First-principles data

Ca3SiN (space group Pm-3m), at the lattice parameters of Ca3GeN
functional: r2SCAN
remark: doubtful
EPC constant λ: 0.412

bcc V, ε_[001] = +1.5%, uniaxial
functional: PBEsol
remark: doubtful
EPC constant λ: 1.588
experiment: unstrained V (Im-3m): electron–phonon coupling constant = 0.82 (inversion of superconducting tunnelling spectra)

A15 Nb3Sb, external pressure of 3 GPa
functional: PBEsol
EPC constant λ: 0.305
electronic mean free path ℓ at 300 K: 6.343 nm
experiment: Nb3Sb (Pm-3n) at ambient pressure: electron–phonon coupling constant = 0.3 (polycrystal, by McMillan's formula, McMillan equation)

FeB-type TiSi
functional: PBEsol
EPC constant λ: 0.113
electronic mean free path ℓ at 300 K: 16.07 nm

Ag
functional: PBEsol
EPC constant λ: 0.122
electronic mean free path ℓ at 300 K: 52.59 nm
experiment: electron–phonon coupling constant = 0.11 (tunnelling)

rock-salt TiN (space group Fm-3m)
functional: r2SCAN
EPC constant λ: 0.758
electronic mean free path ℓ at 300 K: 3.720 nm

rock-salt SnAs (space group Fm-3m)
functional: r2SCAN
EPC constant λ: 0.545
electronic mean free path ℓ at 300 K: 10.39 nm
experiment: electron–phonon coupling constant = 0.62 (by McMillan's formula, from transport and heat capacity measurements)

fcc Ca (space group Fm-3m), -1% biaxial strain in the (111) plane
functional: PBEsol
remark: doubtful
EPC constant λ: 0.145

D022 NbAl3, +2% [110] uniaxial strain, lateral dimensions fixed
functional: PBEsol
remark: doubtful
EPC constant λ: 0.074
electronic mean free path ℓ at 300 K: 40.50 nm

β1-Ni3Si, ε_[110] = -2.4%, uniaxial
functional: PBEsol
remark: doubtful
EPC constant λ: 0.110
electronic mean free path ℓ at 300 K: 10.77 nm

L12 ScAl3 (space group Pm-3m), at the lattice parameters of ScGa3
functional: PBEsol
remark: doubtful
EPC constant λ: 0.185

Cu3Au-type InPt3
functional: PBEsol
EPC constant λ: 0.395
electronic mean free path ℓ at 300 K: 5.747 nm

C15 CaPd2 (space group Fd-3m)
functional: PBEsol
EPC constant λ: 0.243
electronic mean free path ℓ at 300 K: 7.847 nm

gamma-TiCu (space group P4/nmm), (110) in-plane biaxial strain of -1.2%
functional: r2SCAN
EPC constant λ: 0.293
electronic mean free path ℓ at 300 K: 6.719 nm

YPt3 (space group Pm-3m), at the lattice parameters of ScPt3
functional: PBEsol
EPC constant λ: 0.226
electronic mean free path ℓ at 300 K: 14.54 nm

Pt, +2.4% shear deformation between [110] and [001]
functional: PBEsol
EPC constant λ: 0.548
electronic mean free path ℓ at 300 K: 5.931 nm
experiment: unstrained Pt (Fm-3m): electron–phonon coupling constant = 0.6 (empirical, from tunnelling, Tc and specific heat)

Pd
functional: r2SCAN
EPC constant λ: 0.392
electronic mean free path ℓ at 300 K: 7.819 nm

LaSe (space group Fm-3m), at the lattice parameters of LaS
functional: PBEsol
EPC constant λ: 0.356
electronic mean free path ℓ at 300 K: 8.977 nm
experiment: unstrained LaSe (Fm-3m): electron–phonon coupling constant = 0.42 (by McMillan's formula, quoted in Table S2 with specific-heat data)

WC-type NbN, ε_[11-20] = +1%, uniaxial
functional: PBEsol
remark: doubtful
EPC constant λ: 0.102
electronic mean free path ℓ at 300 K: 20.70 nm
experiment: unstrained NbN (phase not stated): electron–phonon coupling constant = 0.95 (femtosecond pump-probe reflectivity)

PtCu3 (space group Pmmm)
functional: PBEsol
EPC constant λ: 0.120
electronic mean free path ℓ at 300 K: 30.57 nm

Li (space group Im-3m)
functional: PBEsol
EPC constant λ: 0.460
electronic mean free path ℓ at 300 K: 11.48 nm
experiment: Li (phase not stated): electron–phonon coupling constant = 0.41 (empirical, from tunnelling, Tc and specific heat)

LaIn3 (space group Pm-3m), ε_[110] = +3%, uniaxial
functional: PBEsol
EPC constant λ: 0.455
electronic mean free path ℓ at 300 K: 8.228 nm
experiment: unstrained LaIn3 (Pm-3m): electron–phonon coupling constant = 0.44 (by McMillan's formula, from Tc and heat capacity)

TiNbMo2 (space group Fm-3m)
functional: r2SCAN
remark: doubtful
EPC constant λ: 0.768

kotulskite (PdTe), external pressure of 3 GPa
functional: r2SCAN
remark: doubtful
EPC constant λ: 0.705
experiment: PdTe (P63/mmc) at ambient pressure: electron–phonon coupling constant = 0.7 (polycrystal, by McMillan's formula, McMillan formula from Tc and a Debye temperature of 200 K)